trigonal V2C(10-10) slab (P-3m1), 9.9 Å film by PBEsol -> density of states within about 0.2 eV of the Fermi level 0.848 states/eV per atom
hcp Hf(10-10) slab (P6_3/mmc), 11.1 Å film by PBE -> mean distance to the nearest neighbour 3.095 Å, distance between the film's outermost nuclei 9.031 Å, shortest distance between two atoms 3.087 Å
Nb (Im-3m), neutral C interstitial, 32-atom cell, from the pure elements by PBE (remark: doubtful: it includes the strain energy of another functional's geometry) -> defect formation energy -0.69 eV
In2GaSb3 (P3m1), neutral Sb-on-In antisite (site 1 of 2), under +2% of biaxial strain in the (0001) plane ({111} on the underlying cubic axes), 24-atom cell, from the pure elements by LDA (remark: doubtful: it includes the strain energy of another functional's geometry) -> defect formation energy 1.31 eV
CrS2 (I-42d), (110) surface, 9.0 Å film by PBE -> surface energy 0.27 J/m²
SiGe (C2/c), neutral Ge-on-Si antisite, 32-atom cell by r2SCAN -> density of states within about 0.4 eV of the Fermi level 0.127 states/eV per atom
tetragonal ordered W0.5Mo0.5(110) slab (P4/mmm), 4.5 Å film by WC -> density of states within about 0.2 eV of the Fermi level 0.920 states/eV per atom
beta-Sn3N4(0001) slab (P6_3/m), 3.5 Å film by r2SCAN -> ionization potential 6.28 eV [measured: Sn3N4 (Fd-3m): ionisation energy 5.9 eV (film)]
trigonal Ge6SiC (P3m1), P_Ge defect (site 5 of 6), 1 in 24 by GFN1-xTB (tight binding) -> density of states within about 0.4 eV of the Fermi level 0.159 states/eV per atom
WCoMo2 (C2/m) by MACE-MPA-0 (machine-learned potential) -> shear modulus (Hill average) 72.38 GPa, Young's modulus (Hill average) 197.7 GPa, highest zone-centre vibration of the computed cell 221.3 cm⁻¹
CrSiTe3 (R-3), sheet, 1 layer by HSE06 -> net moment 0.60 μB per atom
monoclinic In4TeSeS2 (Pm), freestanding sheet, 1 layer by LDA -> mean electron mass 0.19 electron masses
tetragonal TiNiSi (P4/nmm), vanadium at the Ti position, 25% V by PBE -> lattice constant a 3.578 Å, lattice constant c 6.193 Å, mean distance from the doped site to its 9 nearest neighbours 2.675 Å, change in volume per atom -1.985 %
monoclinic Cu4Zn2HfTiSe8 (C2) by PBE -> mean electron mass 0.80 electron masses
rhombohedral Cd2Zn3S3Se2 (R3m) by PBEsol -> lowest optical phonon at the zone centre (negative if imaginary) 28.41 cm⁻¹
HfNbO4 (Pmmn) by LDA (remark: doubtful) -> density of states within about 0.4 eV of the Fermi level 0.510 states/eV per atom
trigonal Pt2Al3(10-10) slab (P-3m1), 3.7 Å film by PBEsol -> density of states within about 0.2 eV of the Fermi level 0.548 states/eV per atom
rock-salt NbC (Fm-3m), (001) surface, 9.0 Å film by PBE -> density of states within about 0.2 eV of the Fermi level 0.404 states/eV per atom
HfSnZr2O8, sheet by optB88-vdW -> hole mass (harmonic mean over directions) 2.165 m_e, energy of mixing from HfZrO4 and SnZrO4 as such sheets 16.95 meV/atom
tetragonal MgTaNbO6 (P4_2nm), V_O[0] defect (site 2 of 3), 36-atom cell, from the pure elements by PBEsol -> defect formation energy 6.25 eV
orthorhombic TiTaO4(010) slab (Cmmm), 6.7 Å film by r2SCAN+rVV10 (remark: doubtful: it includes the strain energy of another functional's geometry) -> surface energy 0.79 J/m²
trigonal ordered Mg0.5Zn0.5O (P3m1), V_Zn[0] defect, 36-atom cell by PBEsol -> mean outward shift of the defect site's first shell of neighbours 0.238 Å, largest shift of a host atom 0.320 Å
Si3C5 (P-43m) by LDA -> calculated widest gap near the Fermi level 1.328 eV, calculated gap between filled and empty levels 1.328 eV
trigonal PtSTe(11-20) slab (P3m1), 9.6 Å film by PBEsol -> density of states within about 0.2 eV of the Fermi level 0.427 states/eV per atom